Computed values

Within DFT-PBEsol, Zr<sub>3</sub>ScB<sub>2</sub>C<sub>4</sub> (Amm2, #38) is found to have a DOS near E<sub>F</sub> (about ±0.4 eV) of 0.268 states/eV per atom and a mixing enthalpy with respect to I4/mmm Sc<sub>2</sub>BC<sub>2</sub> and I4/mmm Zr<sub>2</sub>BC<sub>2</sub> of -20.05 meV atom⁻¹.

The (100) surface of ZrGa3 (I4/mmm) (7.8 Å film) was studied in PBE+D2, where its DOS near E<sub>F</sub> (about ±0.2 eV) equals 0.680 states/eV per atom.

A neutral As vacancy (site 3 of 5) in In4Ga4As7Sb (Amm2) (32-atom cell, from the pure elements) was studied in r²SCAN+rVV10 (remark: doubtful: it includes the strain energy of another functional's geometry), where its E<sub>f</sub> equals 3.08 eV.

Within MACE-MPA-0 (machine-learned potential), SiGe2N4 (Imma) is found to have an enthalpy of formation of -0.34 eV per atom.

Within optB88-vdW, Mo substituting for W (site 1 of 4) in W4SeTe7 (Pm) (1 in 8) (remark: doubtful: it includes the strain energy of another functional's geometry) is found to have a ΔE<sub>sub</sub> of -0.63 eV.

ordered CdSe<sub>0.75</sub>Te<sub>0.25</sub> (Cm, #8) was studied in DFT-PBE, where its unit-cell parameter a equals 16.49 Å, its b equals 4.467 Å, its unit cell dimension c equals 7.713 Å and its cell angle beta (conventional cell) equals 117.9 degrees.

The (010) surface of NbVO5 (Cm) (9.3 Å film) was studied in DFT (LDA) (remark: doubtful: it includes the strain energy of another functional's geometry), where its surface energy σ equals 0.80 J m-2.

F substituting for O in CuO (P42/mmc) (1 in 16) was studied in DFT-PBE, where its unit-cell parameter a equals 2.958 Å, its unit cell dimension c equals 5.181 Å, its average distance from the dopant site to its 4 nearest neighbors equals 2.092 Å and its lattice volume change on a per-atom basis equals 1.199 %.

the (11-20) In<sub>2</sub>GaP<sub>3</sub> surface (P3m1, #156) (4.1 Å slab) was studied in DFT-PBEsol, where its conduction band minimum below the vacuum level equals 3.72 eV.

the (11-20) SnGe<sub>2</sub>SeTe<sub>2</sub> surface (P3m1, #156) (4.2 Å slab) was studied in DFT-r2SCAN, where its ionization energy equals 5.00 eV.

In the lab, RbCl (Fm-3m) shows an electron affinity of 0.5 eV (film, photoelectric yield with synchrotron radiation). Within DFT-PBE, the (0 0 1) rocksalt rubidium chloride surface (Fm-3m, #225) (13.4 Å slab) is found to have a conduction band minimum below the vacuum level of 1.31 eV.

A Sn substitutional on Ga (site 1 of 6) in Ga<sub>3</sub>As<sub>2</sub>Sb (P3m1, #156) (x_Sn = 16.7%) was studied in DFT-r2SCAN, where its unit-cell parameter a equals 4.151 Å, its unit cell dimension c equals 21.01 Å, its average distance from the dopant site to its 4 nearest neighbors equals 2.816 Å and its lattice volume change on a per-atom basis equals 5.411 %.